Simulation summary

formula  space group  method  result  experiment
Na₆Ag₇  R-3m, no. 166  r²SCAN  αV/3 at 300 K (r2SCAN, full QHA) 33.6 ×10⁻⁶ K⁻¹; percentage of the positive CTE contribution offset by negative-Grüneisen modes at 300 K (r2SCAN) 0.00 %; lowest linear thermal expansion coefficient in any direction at 300 K (r2SCAN) 22.4 ×10⁻⁶ K⁻¹; largest principal value of the r²SCAN thermal expansion tensor at 300 K 38.4 ×10⁻⁶ K⁻¹  -
HfZr₂  P6/mmm, no. 191  r²SCAN  formation energy from the elements -0.03 eV per atom  -
K₂HgGeTe₄  I-42m, no. 121  derived from DFT (r2SCAN)  band gap of the r2SCAN starting point for G0W0 0.49 eV  -
ordered AgIn₀.₅Ga₀.₅TeSe  C2, no. 5  r²SCAN  D_calc 5.76 g cm⁻³; energy relative to competing phases 24 meV per atom; cohesive energy (E_coh) 3.01 eV per atom  -
LuMg2Cr3S8  R-3m  HSE06  calculated direct gap Eg^dir 2.77 eV  -
Fe₇Ni₅  Cmmm, no. 65  r²SCAN  G-modulus 64 GPa; Young's modulus 171 GPa  -
defect chalcopyrite ZnGa₂Te₄  I-4, no. 82  r2SCAN+rVV10  compression modulus 37 GPa  ZnGa2Te4 (alloy, I-42m): bulk modulus = 39.8 GPa (295 K, diamond-anvil X-ray diffraction to 12.1 GPa)
Sr₅Cr₃F₁₉  P1, no. 1  r²SCAN  formation energy from the elements -3.74 eV per atom  -
NaLi₂Bi  Fm-3m, no. 225  r²SCAN  net magnetic moment μ 0.00 μB/atom  -
MgAl₂SiN₄  I-42m, no. 121  derived from diffusion Monte Carlo on cohesion (with LDA's fixed nodes) and from the RPA on formation and cohesion (on r2SCAN's orbitals)  amount by which the random phase approximation underestimates the cohesive energy 0.21 eV per atom  -
HfPdH  Cmcm, no. 63  r²SCAN  V/N 12.7 Å^3/atom  -
Sc5Hf3N8  R-3m  r²SCAN  compression modulus 237 GPa  -